Crystal; Symmetry; Case; Functional; Result; lab value
Zn₂GaSbN₄; Pmn2₁; -; an optimally tuned hybrid (PBE-based); "tuned short-range Fock exchange fraction α 19.7 %; spread Ω of the Wannier function used in the optimal tuning 1.48 Å²"; -
Hf₃HgB₅; P3̄m1; -; r²SCAN; net spin moment 0.0 μ_B/atom; -
half-Heusler yttrium platinum antimonide; -; -; r²SCAN; volume 24 Å^3/atom; volume = 23.05 Å³/atom (diffraction)
FeSbO4; P-421m; (110) surface; r²SCAN; valence band maximum below the vacuum level 7.0 eV; -